Crystal, Space group, Method, Remark, Result, measured
CaGaO(BO3), Ccc2, DFT-r2SCAN, -, computed electronic band gap 4.68 eV, -
Li3TiCl6, C2/m, DFT-r2SCAN, -, "max. atomic moment 0.82 μB; magnetisation μ_0M 0.00 T; lowest energy among non-FM spin configurations, referenced to FM 0.0 meV per magnetic atom", -
Mn5Ni2Zn2Al, C2/m, DFT-r2SCAN, -, computed electronic band gap 0.00 eV, -
VF2, Pa-3, r2SCAN+U, the magnetic order is undecided, "max. atomic moment 2.31 μB; magnetisation μ_0M 1.03 T; lowest energy among non-FM spin configurations, referenced to FM 0.0 meV per magnetic atom", -
ScMnGe, P-62m, "PBEsol+DMFT at 600 K with a fixed double counting, paramagnetic", -, band gap of the paramagnetic state from DMFT 0.0 eV; largest single-axis instantaneous local moment from dynamical mean-field theory 3.33 μB; largest long-lived local moment of the paramagnet along a single axis from dynamical mean-field theory 3.1 μB, -
Li7Ge2O6F3, Cmc21, r2SCANh, -, computed direct band gap 6.95 eV; ρ_calc 3.91 g/cm^3; E_hull (compound itself excluded from the hull) 22 meV atom⁻¹, -
VOF3, Imm2, r2SCAN+D4, -, ρ_calc 3.26 g/cm^3; E_hull (compound itself excluded from the hull) 11 meV atom⁻¹, "VOF3 (phase not stated): density = 2.459 g/cm³ (293 K, pycnometry)"
SrSiN2, I-42d, DFT-HSE06, -, computed electronic band gap 4.66 eV, "SrSiN2 (P21/c): optical gap = 4.2 eV (roughly, at an unstated temperature)"